formula	symmetry	method	remark	result	lab value
CsCl-type Mg₀.₅Hg₀.₅	-	DFT (r2SCAN)	-	net moment 0.00 μB per atom	-
monoclinic BaSeO₃	P2₁/m, monoclinic	DFT (r2SCAN)	-	energy of formation -2.07 eV per atom	formation enthalpy = -249.31 kcal/mol (298 K, reaction calorimetry)
4H polytype of SiC containing 10^18.3 Al dopant atoms/cm³ after growth at 1450 °C in a 10^−1 bar hydrogen ambient with anion share 0.6	-	VASP (PBEsol with hybrid band edges)	hydrogen from H2 or its compound with the anion, whichever gives it the lower chemical potential	log10 of the holes per cm³ 16.09; acceptor level 0.354 eV; log10 of the compensating charge per cm³ 14.49; supersaturation -0.471 eV	-
orthorhombic Ca₂ErCu₃	Amm2, orthorhombic	DFT (r2SCAN)	-	density 5.23 g/cm³; states at Fermi level 0.644 per eV per atom	-
orthorhombic SmIr₂B₂	Fddd, orthorhombic	DFT (r2SCAN)	4f moments left out	net moment 0.00 μB per atom	-
orthorhombic MgF₂	Pnma, orthorhombic	DFT (r2SCAN)	-	energy of formation -3.77 eV per atom	MgF2 (P42/mnm): formation enthalpy = -1124 kJ/mol, or -3.883 eV/atom (quoted CODATA key value)
BaSi2	P6/mmm	DFT-PBE	-	density 4.24 g/cm³; energy above competing phases 35 meV/atom; cohesive energy 4.01 eV/atom; states at Fermi level 0.67 per eV per atom	BaSi2 (orthorhombic BaSi2 type, Pnma): density = 3.54 g/cm³
Fe Σ3(111) grain boundary co-doped with Ta and Ti	-	our DFT code (PBE)	-	segregation energy -0.635 eV per solute; boundary expansion 1.40 Å	-